formula	symmetry	functional	volume [Å³ per atom]	measured
fluorite-type cobalt(II) fluoride	-	r2SCAN+U	10.3	CoF2 (P42/mnm): volume = 11.69 Å³/atom (diffraction)
trigonal MgIr2O6	P321	r²SCAN	10.2	-
CaC3H3Br2	P-3	r²SCAN	16.6	-
Ca3Ge4S7	R3	r2SCAN+rVV10	22.1	-